| crystal | space group | system | theory | remark | result | measured |
|---|---|---|---|---|---|---|
| lead chloride (PbCl₄) | #15 | at 4.5 GPa | HSE06+D3(BJ) | - | computed bandgap energy 2.72 eV | - |
| Sn₄CdPbS₂Te₄ | #8 | - | DFT (PBEsol) | - | formation energy -0.34 eV/atom | - |
| strontium lead hafnium oxide (SrPbHf₂O₆) | #44 | - | hybrid DFT (HSE06) | - | computed minimum direct band gap 4.833 eV | - |
| PbB₂SnO₆ | #148 | - | DFT (PBEsol) | - | lowest q = 0 optical phonon frequency ν_opt (minus sign if imaginary) 83.39 cm^-1; mean electronic dielectric constant ε_∞ 4.043; orientationally averaged refractive index in the long-wavelength limit 2.011; birefringence (n_e − n_o) -0.106 | - |
| SrAuSi | P-6m2 | - | rSCAN | - | formation energy -0.69 eV/atom | - |
| CdHgSTe | R3m | -1.2% biaxial strain in the (10-10) plane | DFT (r2SCAN) | - | strain energy 1.622 meV/atom; mean in-plane normal stress in the tension-positive convention -0.755 GPa | - |
| intermetallic Zr₂TiZn | #123 | - | MS1 | - | V/N 19.5 Å³/atom | - |
| orthorhombic NiGe | - | +3% uniaxial strain along [010] | r2SCAN+rVV10 | doubtful | strain energy 3.986 meV/atom | - |
| lithium tantalum telluride (Li₃TaTe₄) | #215 | - | hybrid DFT (HSE06) | - | calculated density 4.024 g/cm³; mean NN distance 2.682 Å; length of lattice vector a 6.649 Å; avg. NN distance at the Te site (4 neighbors) 2.753 Å | - |
| Ruddlesden–Popper Cs₂CdCl₄ | #139 | - | DFT (PBEsol) | - | V/N 32.8 Å³/atom | volume 33.36 Å³/atom (diffraction) |
| WNbS2Se2 | P3m1 | - | r2SCAN+D3(BJ) | - | lowest q = 0 optical phonon frequency ν_opt (minus sign if imaginary) 23.83 cm^-1 | - |
| Ag2LiAsTeSe3 | P1 | - | optB88-vdW | - | average electron effective mass 0.11 m_0 | - |
| CsKRb2Li4Te4 | I4mm | +1.5% biaxial strain in the (001) plane, other dimensions held | HLE16 | - | mean electronic dielectric constant ε_∞ 3.510; orientationally averaged refractive index in the long-wavelength limit 1.873; birefringence (n_e − n_o) -0.079 | - |
| cesium rubidium lithium fluoride (CsRb₂LiF₄) | #44 | - | PET-MAD-S 1.6 (machine-learned potential) | - | V/N 20.1 Å³/atom | - |
| intermetallic NbRuIr | #194 | - | DFT (PBEsol) | - | electronic DOS in a window of about ±0.2 eV centered on the Fermi energy 0.608 states/eV per atom; VRH shear modulus G 101.5 GPa; isotropic Young's modulus in the Voigt–Reuss–Hill (VRH) scheme 272.6 GPa; elastic modulus C11 502.1 GPa; elastic modulus C12 245.8 GPa; elastic modulus C13 149.1 GPa | - |
| barium mercury bismuth hydride (BaHgBiH) | #129 | - | DFT (PBEsol) | - | lowest q = 0 optical phonon frequency ν_opt (minus sign if imaginary) 28.96 cm^-1 | - |
| BaYAu2 | P4/mmm | - | LDA+SOC | - | mean Fermi speed 4.405 10⁵ m/s | - |
| ZnSiO₃ ilmenite | - | -2.25% uniaxial strain along [1-100] | MACE-MPA-0 (machine-learned potential) | - | lowest q = 0 optical phonon frequency ν_opt (minus sign if imaginary) 125.8 cm^-1 | - |
| calcium silver boride (CaAg₃B) | #187 | - | r2SCAN+SOC | - | electronic DOS in a window of about ±0.2 eV centered on the Fermi energy 0.371 states/eV per atom | - |
| cesium rubidium zinc hydride (Cs₂RbZn₃H₉) | #166 | - | DFT (PBEsol) | - | electronic DOS in a window of about ±0.4 eV centered on the Fermi energy 0.070 states/eV per atom; VRH shear modulus G 18.69 GPa; isotropic Young's modulus in the Voigt–Reuss–Hill (VRH) scheme 47.33 GPa; elastic modulus C11 61.97 GPa; elastic modulus C12 24.35 GPa; elastic modulus C13 9.79 GPa | - |
| SbGa₃P₃As | #160 | - | OFR2 | - | electronic DOS in a window of about ±0.2 eV centered on the Fermi energy 0.339 states/eV per atom | - |
| intermetallic BaCa₂Bi₂ | #164 | - | DFT (r2SCAN) | - | elastic Debye temperature θ_D 175.1 K | - |
| iron copper sulfide (FeCu₄S₄) | #121 | +3% uniaxial strain along [001] | DFT (r2SCAN) | - | electronic DOS in a window of about ±0.2 eV centered on the Fermi energy 0.333 states/eV per atom; near-E_F spin polarization 90.03 %; maximum site-projected spin moment 3.285 Bohr magnetons; strain energy 3.095 meV/atom; axial stress under uniaxial loading (tensile positive) 1.972 GPa | - |
| Mg4PdCu | I422 | - | r2SCAN+D3(BJ)-ATM+SOC | doubtful | electronic DOS in a window of about ±0.2 eV centered on the Fermi energy 0.426 states/eV per atom | - |